Computed values

Task: estimate the G0W0 from r2SCAN, before the exciton result for AuSbSO2F6 in P21/c, No. 14.
Answer: theoretical Eg (G0W0, no excitonic correction) 4.68 eV

Task: estimate the r2SCAN meta-GGA result for the (221) surface plane of Ta3Al2N in P4132, No. 213 (remark: on the TaAlN side of (221), with the saddle 0.95 eV below the gas).
Answer: activation barrier Ea for dissociative adsorption of H2O(g) calculated with the r2SCAN functional 0.00 eV

Task: estimate the r2SCAN meta-GGA result for BiTa3O9 in P21/m, No. 11.
Answer: degree of elongation of the equilibrium particle shape 1.03, equilibrium morphology flatness 1.29, area fraction of the dominant facet family in the Wulff shape 32 %, surface energy weighted by Wulff facet area fractions 0.92 J/m², energy of formation for a particle 5 nanometres in size -2.679 eV/atom and Wulff shape sphericity Ψ 0.89

In the lab, Ag4SiO4 (P42/n) shows a volume of 14.75 Å³/atom (diffraction).
Task: estimate the r2SCAN meta-GGA result for Ag4SiO4 in P42/n.
Answer: average volume per atom 14.5 Å^3/atom